formula; space group; system; measured; theory; remark; result
Ti3VC2N2; R3m; -; -; PET-OMAD-S (machine-learned potential); -; enthalpy of formation -1.33 eV/atom
NaI; Fm-3m; (110) surface, d_slab = 6.8 Å; bulk NaI (Fm-3m): band gap = 5.9 eV; HSE; -; calculated direct band gap 3.938 eV
Hf2TiC3; P-3m1; neutral N interstitial, 24-atom cell; -; r²SCAN; -; DOS near EF (about ±0.4 eV) 0.181 states/eV per atom
thiogallate-type CdAl2Se4; -; -; volume = 25.20 Å³/atom (diffraction); PBEsol+D3; -; volume 24.4 A^3/atom
zinc-blende CdSe; F-43m; (110) surface, 8.8 Å film; bulk CdSe (zincblende, F-43m): band gap = 1.7 eV (300 K); HSE06@PBE; -; calculated electronic band gap 2.07 eV
Mg2TiGeO6; R3; -; -; GGA-PBE; -; "cell parameter a 5.063 Å; length of lattice vector c 13.92 Å"
monoclinic HfO2; -; (001) surface, d_slab = 5.2 Å; HfO2 (phase not stated): electron affinity = 2.7 eV; GGA-PBEsol; -; electron affinity χ 2.89 eV
YScInN3; Imm2; -; -; GGA-PBE; doubtful; hole effective mass (harmonic mean over directions) 0.646 m_e
ScSn3; P63/mmc; Sc-site Lu, x_Lu = 25%; -; r²SCAN; -; "cell parameter a 6.336 Å; length of lattice vector c 5.707 Å; average distance from the dopant site to its 12 nearest neighbors 3.288 Å; change in cell volume per atom 0.740 %"
Mg3S2Se; P3m1; As substituting for S (site 2 of 2), 1 in 8; -; DFT-LDA; -; substitution energy 3.62 eV
Y2GeSiO7; Cm; -; -; r²SCAN; -; volume 13.6 A^3/atom
SnPtSe4; C2/m; free-standing 2D crystal, thickness 1 layer; -; r2SCAN+D3(BJ)-ATM; -; electron affinity χ 4.70 eV
Hf3Rh3Si2Ge; P3; Si-site As (next to 3 Hf and 6 Rh), 1 of 6 replaced; -; GGA-PBE; doubtful: it includes the strain energy of another functional's geometry; substitution energy 0.55 eV
ZrNiSi2; Pmn21; (100) surface, d_slab = 9.7 Å; -; GGA-PBE; -; workfunction 4.06 eV
shandite (Ni3Pb2S2); -; Pb-site In (8-fold site), 1 of 8 replaced; -; r2SCAN+rVV10; doubtful: it includes the strain energy of another functional's geometry; substitution energy -0.34 eV
Ga3TeSe2; -; free-standing 2D crystal; -; PBE+D3(BJ); -; ionization potential (IP) 5.59 eV